DFT results

Ti2ZrHfN4 in Pmmm, no. 47 (under biaxial strain of -1.2% in the (100) plane) was studied in GGA-PBEsol, where its N(E) within ~0.2 eV of EF equals 0.390 states/eV per atom, its strain-induced change in total energy equals 5.925 meV atom⁻¹ and its ⟨σ∥⟩ (tension positive) equals -7.391 GPa. Within GGA-PBE, AlScO3 in Pm-3m is found to have a C44 of 126.0 GPa, a polycrystalline Poisson's ratio ν (Hill average) of 0.235, a longitudinal acoustic velocity (polycrystalline average) of 9.573 km/s, a polycrystalline transverse sound velocity of 5.634 km/s and a Debye temperature from elastic wave velocities of 872.0 K. Experiment gives AlScO3 (Pnma) a transverse speed of sound of 4.86 km/s (polycrystal, bulk density 4.15 g/cm3). Experiment gives AlScO3 (perovskite, Pnma) a longitudinal speed of sound of 10.08 km/s (isotropic aggregate value). FeRb4SbCl12 in P4/mmm, no. 123 (under biaxial strain of -2% in the (001) plane) was studied in GGA-PBE, where its (001) out-of-plane strain equals 2.249 %. Al2TiHf3C2 in P-6m2, no. 187 was studied in GGA-PBEsol, where its mean atomic volume equals 15.6 Å³/atom. Within GGA-PBE, GaAlP2 in P-4m2 is found to have an energy per atom referenced to the R3m atomic arrangement of 0.686 meV atom⁻¹. Within GGA-PBEsol, Fe2CoMn in P4/mmm is found to have a lowest zone-center optical phonon frequency (negative if imaginary) of 125.6 cm^-1. Within optB86b-vdW, Al2RhCo in P4/mmm, no. 123 (remark: doubtful: it includes the strain energy of another functional's geometry) is found to have an enthalpy of formation of -0.83 eV per atom. Within GGA-PBE, Pt2VSi3 in Pmc2_1, no. 26 is found to have a N(E) within ~0.4 eV of EF of 0.319 states/eV per atom. Ti2CaSrO6 in I-42m, no. 121 (-3.6% biaxial strain in (001), no Poisson relaxation) was studied in r²SCAN+D3(BJ)-ATM (remark: without LO-TO splitting), where its highest Γ-point phonon frequency equals 909 cm^-1. Within GGA-PBE, yttrium oxytelluride in I4/mmm, no. 139 (under biaxial strain of +1% in the (001) plane) is found to have a hole effective mass (harmonic mean over directions) of 0.421 mₑ. Within GGA-PBE, Ta2LiKO6 in Pmm2, no. 25 (-1.6% [010] uniaxial strain) is found to have a longest center-to-vertex distance in the Ta coordination polyhedron of 2.210 angstrom and an average transverse strain of 0.465 %. Within PET-MAD-S 1.6+D3(BJ) (machine-learned potential), CaNa2H2Cl2 in P4/mmm, no. 123 is found to have a mean atomic volume of 23.0 Å³/atom. Within r²SCAN, Ga3Au in Pm-3n, no. 223 (10 GPa) is found to have a lattice constant a of 5.032 angstrom, a crystal density of 10.59 g/cc, a ⟨dNN⟩ of 2.590 angstrom, a min. Au–1NN distance of 2.813 angstrom, a longest center-to-vertex distance in the Au coordination polyhedron of 2.813 angstrom and a (V − V0)/V0 of -9.766 %. Na3VO4 in I-42m (+0.8% biaxial strain in the (001) plane) was studied in GGA-PBE, where its static relative permittivity equals 5.7. Within r²SCAN+rVV10, Mo3NbS8 in Pmm2, no. 25 (under biaxial strain of +2.4% in the (010) plane) is found to have a theoretical band gap of 0.00 eV. Within GGA-PBEsol, Ni2Na2CS in P4mm, no. 99 (under biaxial strain of -1% in the (001) plane) is found to have a lattice constant a of 3.518 angstrom, a c-axis length of 8.225 angstrom, a crystal density of 3.384 g/cc, a ⟨dNN⟩ of 2.284 angstrom, a min. S–1NN distance of 2.328 angstrom and a longest center-to-vertex distance in the S coordination polyhedron of 2.328 angstrom. Within GGA-PBE, ordered Si0.5Ge0.5 in Ama2, no. 40 (-1% [010] uniaxial strain) is found to have a strain-induced change in total energy of 0.673 meV atom⁻¹ and a σ_uniaxial (tensile > 0) of -0.969 GPa. Within PET-MAD-S 1.6 (machine-learned potential), InScBN3 in P3m1, no. 156 is found to have a lowest zone-center optical phonon frequency (negative if imaginary) of -578.6 cm^-1. trisodium arsenide in P6_3/mmc, no. 194 was studied in SevenNet-l3i5 (machine-learned potential), where its mean atomic volume equals 25.4 Å³/atom. In experiments on it, the volume is 25.17 Å³/atom (diffraction). Within MACE-MPA-0 (machine-learned potential), InLuO3 in C2/m, no. 12 is found to have a mean atomic volume of 13.9 Å³/atom. Within AM05, Sn3Th5 in P6_3/mcm, no. 193 (remark: doubtful: it includes the strain energy of another functional's geometry) is found to have an enthalpy of formation of -0.50 eV per atom. As measured, it has a formation enthalpy of -510 kJ/mol (give or take 0.021, by direct synthesis calorimetry). Within WC, Pb2CGe in R3m, no. 160 is found to have a N(E) within ~0.2 eV of EF of 0.261 states/eV per atom, a mean magnitude of the group velocity on the Fermi surface of 5.628 10⁵ m/s, a VRH shear modulus G of 20.00 GPa, a Young's modulus (Voigt–Reuss–Hill average) of 53.32 GPa, a C11 of 79.72 GPa and a C12 of 40.51 GPa. Within WC, SnC in P63mc is found to have an electron effective mass of 0.08 mₑ. Ba2ZrSnO6 in P4/mmm was studied in MACE-MPA-0 (machine-learned potential), where its VRH shear modulus G equals 82.25 GPa, its Young's modulus (Voigt–Reuss–Hill average) equals 206.5 GPa, its C11 equals 259.4 GPa, its C12 equals 78.08 GPa, its C13 equals 80.83 GPa and its C33 equals 267.4 GPa. wurtzite aluminium arsenide was studied in GGA-PBE, where its crystal density equals 3.594 g/cc, its ⟨dNN⟩ equals 2.480 angstrom, its lattice constant a equals 4.045 angstrom, its c-axis length equals 6.647 angstrom and its mean distance between the aluminum site and the 4 closest atoms equals 2.482 angstrom. When AlAs (cubic, F-43m) is measured, the density is 3.76 g/cm³ (300 K). Within GGA-PBEsol, NiPtRu2Ge4 in Pm, no. 6 is found to have a mean atomic volume of 14.6 Å³/atom. magnesium germanium nitride in R-3m, no. 166 (+1.6% [0001] uniaxial strain) was studied in GGA-PBE (remark: without LO-TO splitting), where its highest Γ-point phonon frequency equals 641 cm^-1. Within GGA-PBEsol, ilmenite-type MnCoO3 (+3% [0001] uniaxial strain) is found to have a lattice constant a of 4.769 angstrom, a c-axis length of 14.06 angstrom, a crystal density of 5.824 g/cc, a ⟨dNN⟩ of 1.875 angstrom, a min. O–1NN distance of 1.858 angstrom and a longest center-to-vertex distance in the O coordination polyhedron of 2.129 angstrom. Measurements on unstrained MnCoO3 (ilmenite, R-3) find a = 4.933, c = 13.71 Å (298 K). Within r²SCAN+rVV10, ordered Al0.5Ga0.5N in P3m1, no. 156 (under biaxial strain of -2% in the (11-20) plane) is found to have a lowest zone-center optical phonon frequency (negative if imaginary) of 188.0 cm^-1. Within DFT-LDA, ordered TiS1.25Se0.75 in P3m1, no. 156 (P3m1 ordering, 10% unlike pairs) is found to have a N(E) within ~0.4 eV of EF of 0.449 states/eV per atom. Within PET-OMat-S (machine-learned potential), LaHf3Bi5 in P-62m (at 3 GPa) is found to have a mean atomic volume of 37.9 Å³/atom. Within PBE0@PBE, alpha-quartz germanium oxide in P3_221, no. 154 (+1.5% biaxial strain in (11-20), no Poisson relaxation) is found to have a theoretical band gap of 5.75 eV. Measurements on unstrained GeO2 (hexagonal, quartz type, P3121) find a band gap of 6.6 eV.